DFT results

At the DFT-PBE level, InGaAlSb3 (P3m1) shows a volumetric mass density of 4.957 g/cm3, a mean nearest-neighbor separation of 2.728 angstrom, a unit-cell edge length a of 4.483 angstrom, a c lattice constant of 22.21 angstrom and a mean distance between the antimony site and the 4 closest atoms of 2.757 angstrom.
At the AM05 level, VTaTiSi6 (P2) ((001) in-plane biaxial strain of -2%) shows a volume of 13 Å³ per atom.
According to PBE+D3(BJ), ordered ReS1.25Se0.75 (Pm) has a volume of 18 Å³ per atom.
At the DFT (r2SCAN) level, ordered Ge0.375Si0.625 (Cmm2) (remark: without LO-TO splitting) shows an ω_max(Γ) of 491 cm-1.
In experiments on MnTe (P63/mmc), the volume is 25.25 Å³/atom (diffraction). At the PET-OMat-S (machine-learned potential) level, α-MnTe (P63/mmc) (remark: doubtful: it relaxed to a cell whose proportions differ from the given one's by over 8%) shows a volume of 23 Å³ per atom.
According to DFT-PBE, NbMoV2O8 (Pmmm) (-1.6% biaxial strain in the (001) plane) has a calculated VBM–CBM gap of 0.0 eV.
According to hybrid DFT (HSE06), In4YN5 (I4/m) has a calculated direct gap Eg,dir of 1.819 eV.
At the optB88-vdW level, ordered W0.5Mo0.5Se0.75Te1.25 (P3m1) shows an effective mass of electrons of 0.47 m_e.
At the DFT-PBE level, Pd3Co5Fe8 (Cmm2) ((001) in-plane biaxial strain of +3%) shows a largest Fe–ligand distance in the first coordination shell of 3.027 angstrom and a strain component in the direction normal to (001) of -2.674 %.
According to DFT-PBEsol, NaO3Cl (P21/m) has a mean distance between the sodium site and the 9 closest atoms of 2.682 angstrom.
In experiments on ScAlO3 (Pnma), the volume is 9.30 Å³/atom (diffraction). According to rigid-ion Morse (force field), ScAlO3 (R-3c) has a volume of 10 Å³ per atom.
According to DFT-PBE, SrCu2O2 (I41/amd) has a volume of 15 Å³ per atom.
According to DFT (LDA), ordered Mg0.5Hg0.25Zn0.25O (P4mm) (remark: doubtful) has a density of states within about 0.2 eV of the Fermi energy of 0.038 states/eV per atom.
When unstrained InP (F-43m) is measured, the volume is 25.27 Å³/atom (diffraction). At the GFN1-xTB (tight binding) level, InP (-1.5% uniaxial strain parallel to [110]) shows a volume of 27 Å³ per atom.
At the PET-MAD-S 1.6 (machine-learned potential) level, orthorhombic CsPbBr3 (Pnma) shows an E_form of -1.6 eV per atom.
According to PBE+U, V4La2Ba2O11 (Cmmm) has a magnetic moment of 0.0 Bohr magnetons per atom.
Experimentally, RuSb2 (Pnnm) has a density of 9.18 g/cm³ (loellingite, 298 K) and a = 5.951, b = 6.674, c = 3.179 Å (diffraction, on the paper's own axes). According to DFT (r2SCAN), marcasite-type RuSb2 (Pnnm) has a volumetric mass density of 8.875 g/cm3, a mean nearest-neighbor separation of 2.643 angstrom, a unit-cell edge length a of 5.977 angstrom, a b-axis lattice constant of 6.713 angstrom, a c lattice constant of 3.214 angstrom and a mean distance between the antimony site and the 4 closest atoms of 2.715 angstrom.
According to PET-OMat-S (machine-learned potential), Zr6FeTe2 (P-62m) (+3% uniaxial strain along [1-100]) has a volume of 22 Å³ per atom.
Experiment gives Si (Fd-3m) at ambient pressure a smallest direct gap of 3.5 eV (single crystal, approximate). At the DFT-PBE level, Si (at p = 8 GPa) shows a calculated direct gap Eg,dir of 2.592 eV.
At the HSE06+D3(BJ) level, ordered MgS0.5Se0.5 (P3m1) shows a calculated direct gap Eg,dir of 3.843 eV.
According to hybrid DFT (HSE06), SnSi2O6 (C222) (at p = 12 GPa) has a calculated direct gap Eg,dir of 4.693 eV.
At the DFT-PBEsol level, ordered CoNiSi0.5Ge1.5 (Pm) ((001) in-plane biaxial strain of +1.6%) shows a volume of 13 Å³ per atom.
According to DFT-PBE, CoAl7 (P2/m) (+3% biaxial strain in the (001) plane) has a calculated VBM–CBM gap of 0.0 eV.
In experiments on unstrained InTe (Fm-3m), the volume is 29.22 Å³/atom (diffraction). According to DFT-PBE, rock-salt InTe (-1% uniaxial strain parallel to [001]) has a volume of 31 Å³ per atom.
At the DFT-PBEsol level, Al3Ga2YN6 (P3m1) shows an effective mass of electrons of 0.26 m_e.
At the PET-OMat-S (machine-learned potential) level, Cd2Zn2S3Se (P3m1) (on the lattice of Mg2Zn2S3Se) (remark: without LO-TO splitting) shows an ω_max(Γ) of 340 cm-1.
At the PET-OMat-S+D3(BJ) (machine-learned potential) level, In2SbI (P63mc) ((0001) in-plane biaxial strain of +2%) shows a volume of 41 Å³ per atom.
According to DFT (r2SCAN), InBAs2 (P-4m2) (remark: without LO-TO splitting) has an ω_max(Γ) of 582 cm-1.
According to r2SCAN+rVV10, BAlP2 (P-4m2) (+1.5% shear strain between [110] and [001]) has a calculated VBM–CBM gap of 0.8 eV.
In the lab, LiGaO2 (orthorhombic, Pna21) shows a band gap of 5.6 eV. According to HSE06@PBE, LiGaO2 (Cmmm) has a calculated VBM–CBM gap of 4.4 eV.
When CdO (Fm-3m) is measured, the volume is 12.95 Å³/atom (diffraction). According to PBE+D3(BJ), monteponite (CdO) has a volume of 13 Å³ per atom.
According to DFT-PBEsol, RuPbPAs (P3m1) has a density of states within about 0.2 eV of the Fermi energy of 0.543 states/eV per atom and a Fermi-surface average of vF of 5.265 10⁵ m/s.